DFT results

scandium aluminate (ScAlO₃) (Pmc2₁)
functional: DFT-r2SCAN
mean atomic volume: 10.1 Å^3/atom
experiment: ScAlO3 (Pnma): volume 9.30 Å³/atom (293 K, diffraction)

rubidium hydrosulfide (RbHS) (Cmc2₁), under 3 GPa
functional: DFT-r2SCAN
mean atomic volume: 21.9 Å^3/atom

Al2In2P2AsSb (P1)
functional: AM05
mean atomic volume: 25.5 Å^3/atom

alpha-gallium oxide
functional: DFT (LDA)
mean atomic volume: 9.4 Å^3/atom
experiment: Ga2O3 (C2/m): volume 10.44 Å³/atom (273 K, diffraction)

Mg₂PdAg (Fm-3m)
functional: BEEF-vdW
mean atomic volume: 17.7 Å^3/atom

ZnCd4S2Se3 (R3m), +2% biaxial strain in the (0001) plane
functional: DFT-PBEsol
mean atomic volume: 26.2 Å^3/atom

WAlB₄ (P6/mmm)
functional: DFT-PBEsol
mean atomic volume: 8.6 Å^3/atom

barium hexafluoroiridate(IV) (BaIrF₆) (R-3m)
functional: SevenNet-l3i5 (machine-learned potential)
mean atomic volume: 15.5 Å^3/atom
experiment: BaIrF6 (R-3): volume 14.38 Å³/atom (293 K, diffraction)

LaAgCdP₂ (P3m1)
functional: SCAN+rVV10
mean atomic volume: 22.1 Å^3/atom

V₂MnIr₃ (P4/mmm)
functional: HISS
remark: doubtful
mean atomic volume: 14.0 Å^3/atom

Ga2AlN2P (Imm2), +0.5% biaxial strain in the (100) plane
functional: r2SCAN+D4
mean atomic volume: 13.7 Å^3/atom

SrMg₂TeO₆ (R-3), under 2.5 GPa
functional: DFT-r2SCAN
mean atomic volume: 12.5 Å^3/atom

MgScPdZn (Imm2)
functional: DFT-r2SCAN
mean atomic volume: 17.2 Å^3/atom

PtCd₂ (Cmcm)
functional: PET-OMAD-S (machine-learned potential)
mean atomic volume: 17.6 Å^3/atom

Ba₂AgCuBi₂ (P-6m2)
functional: DFT-r2SCAN
mean atomic volume: 32.3 Å^3/atom

gallium (Ga) (Cmcm), under 12 GPa
functional: DFT-PBEsol
mean atomic volume: 15.8 Å^3/atom
experiment: Ga (Cmcm) at ambient pressure: volume 18.68 Å³/atom (257 K, diffraction)